{"compound": "orthorhombic Sc₄InN₅", "space_group": "No. 71", "system": "(010)-oriented surface, 9.0 Å film", "method": "r²SCAN+rVV10", "ionization energy [eV]": 4.06}
{"compound": "rhombohedral Cd₂I₃Cl", "space_group": "No. 166", "system": "free-standing 2D crystal, 2 layers", "method": "PBE+D3(BJ)", "ionization energy [eV]": 6.29}
{"compound": "titania(B)", "space_group": "No. 12", "system": "(100)-oriented surface, 17.3 Å film", "measured": "TiO2 (anatase, I41/amd): ionisation energy = 7.3 eV (valence band maximum relative to vacuum)", "method": "PBEsol+U", "ionization energy [eV]": 7.23}
{"compound": "monoclinic In₃GaTe₂Se₂", "space_group": "No. 5", "system": "(100)-oriented surface, 8.2 Å film", "method": "r²SCAN", "remark": "doubtful: the cells may differ in a second way, such as a distortion that only some of them made, so their differences needn't come from the stated change", "ionization energy [eV]": 5.18}
{"compound": "Ga3AlAs4", "space_group": "P3m1", "system": "(11-20) surface, 6.0 Å film", "method": "HSE06@PBE", "ionization energy [eV]": 5.76}
{"compound": "CaAl2Si2-type BaCd₂As₂", "system": "(101̄1)-oriented surface, 13.9 Å film", "method": "HSE06@PBE", "ionization energy [eV]": 4.64}
{"compound": "monoclinic InGa₂AlP₄", "space_group": "No. 8", "system": "(010)-oriented surface, 4.0 Å film", "method": "GGA-PBE", "ionization energy [eV]": 5.66}
{"compound": "galena (lead sulphide)", "space_group": "No. 225", "system": "(001)-oriented surface, 15.0 Å film", "measured": "PbS (Fm-3m): ionisation energy = 5 eV (photoemission threshold)", "method": "GGA-PBEsol", "ionization energy [eV]": 4.28}
{"compound": "PbPTe₃", "system": "free-standing 2D crystal", "method": "HSE06@PBE", "ionization energy [eV]": 5.46}
{"compound": "Cu2InAlO4", "space_group": "P-3m1", "system": "(10-10) surface, 8.1 Å film", "method": "PBE+U+D3(BJ)", "ionization energy [eV]": 5.14}
{"compound": "rhombohedral bismuth iodide", "space_group": "No. 148", "system": "free-standing 2D crystal, 2 layers", "measured": "BiI3 (R-3): ionisation energy = 6 eV (film, ultraviolet photoelectron spectroscopy)", "method": "r²SCAN+rVV10", "ionization energy [eV]": 6.65}
{"compound": "monoclinic gallia", "system": "(100)-oriented surface, 11.9 Å film", "method": "PBE+D3(BJ)", "ionization energy [eV]": 7.16}
{"compound": "monoclinic cadmium metastannate (CdSnO₃)", "space_group": "No. 12", "system": "(001)-oriented surface, 7.0 Å film", "method": "LAK", "ionization energy [eV]": 8.01}
{"compound": "rhombohedral lithium bismuthate (LiBiO₃)", "space_group": "No. 167", "system": "(112̄0)-oriented surface, 10.8 Å film", "method": "LDA", "ionization energy [eV]": 7.52}
{"compound": "trigonal Al₂NP", "space_group": "No. 156", "system": "(112̄0)-oriented surface, 6.9 Å film", "method": "RPBE+D3", "ionization energy [eV]": 5.22}
{"compound": "α-molybdic oxide", "system": "free-standing 2D crystal, 2 layers", "measured": "MoO3 (Pnma): ionisation energy = 9.5 eV", "method": "LDA", "ionization energy [eV]": 8.70}
{"compound": "B4 magnesia", "system": "(101̄0)-oriented surface, 5.7 Å film", "measured": "MgO (Fm-3m): ionisation energy = 6.7 eV (MIES)", "method": "LDA", "ionization energy [eV]": 5.72}
{"compound": "monoclinic AlGa₂B₃N₆", "space_group": "No. 8", "system": "(010)-oriented surface, 8.6 Å film", "method": "r²SCAN", "remark": "doubtful: the cells may differ in a second way, such as a distortion that only some of them made, so their differences needn't come from the stated change", "ionization energy [eV]": 5.46}
{"compound": "orthorhombic SnSiO₄", "space_group": "No. 20", "system": "(110)-oriented surface, 15.3 Å film", "method": "GGA-PBEsol", "ionization energy [eV]": 8.32}
{"compound": "2H-silicon carbide", "system": "(101̄0)-oriented surface, 16.1 Å film, hydrogen-capped", "method": "GGA-PBEsol", "ionization energy [eV]": 4.89}
{"compound": "zinc thiogallate (ZnGa₂S₄)", "system": "free-standing 2D crystal", "method": "r²SCAN+D4", "ionization energy [eV]": 5.48}
{"compound": "BiSbTe₃", "system": "neutral bismuth on the antimony site in a sheet, 20-atom cell", "method": "GGA-PBEsol", "ionization energy [eV]": 5.22}
{"compound": "Ge3Si", "space_group": "Imm2", "system": "(010) surface, 19.6 Å film, hydrogen-capped", "method": "GGA-PBEsol", "ionization energy [eV]": 4.15}
{"compound": "orthorhombic Ge₄SSe₃", "space_group": "No. 26", "system": "free-standing 2D crystal, 1 layer", "method": "HSE06@PBE", "ionization energy [eV]": 4.76}
{"compound": "NaNbO3", "space_group": "R3c", "system": "(11-20) surface, 5.5 Å film", "method": "GGA-PBE", "ionization energy [eV]": 5.74}
{"compound": "rhombohedral CdHgSSe", "space_group": "No. 160", "system": "(112̄0)-oriented surface, 4.3 Å film", "method": "LDA", "ionization energy [eV]": 5.88}
{"compound": "Sb2S3", "space_group": "C2/m", "system": "sheet, 2 layers", "method": "HSE06@PBE", "ionization energy [eV]": 6.25}
{"compound": "monoclinic zinc metastannate (ZnSnO₃)", "space_group": "No. 12", "system": "(100)-oriented surface, 12.6 Å film", "method": "HSE06@PBE", "ionization energy [eV]": 7.61}
{"compound": "gold monobromide (AuBr)", "system": "bromine-site tellurium in a sheet, 5.56% Te", "method": "AM05", "remark": "doubtful: the cells may differ in a second way, such as a distortion that only some of them made, so their differences needn't come from the stated change", "ionization energy [eV]": 5.25}
{"compound": "tetragonal CsTlClI", "space_group": "No. 99", "system": "(110)-oriented surface, 3.4 Å film", "method": "r²SCAN+D3(BJ)", "ionization energy [eV]": 5.11}
{"compound": "monoclinic diarsenic trisulfide (As₂S₃)", "space_group": "No. 14", "system": "free-standing 2D crystal, 2 layers", "method": "PBE+D3", "ionization energy [eV]": 5.46}
{"compound": "α-germanium monoselenide", "system": "free-standing 2D crystal, 2 layers", "measured": "GeSe (orthorhombic (GeS-type, Pnma)): ionisation energy = 5.47 eV (photoemission)", "method": "SCAN", "ionization energy [eV]": 4.69}